DFT results

BiMnO4 (space group I4_1/amd, tetragonal) | r2SCAN+U | average volume per atom: 14.0 Å³/atom
Ba2Mg2CuP3 (space group P6_3/mmc, hexagonal) | r2SCAN meta-GGA | average volume per atom: 24.4 Å³/atom
thiospinel Lu2FeS4 | r2SCAN meta-GGA | average volume per atom: 22.5 Å³/atom [measured: volume 22.54 Å³/atom (diffraction)]
BiRuO4 (space group Cmcm) | r2SCAN meta-GGA | average volume per atom: 13.0 Å³/atom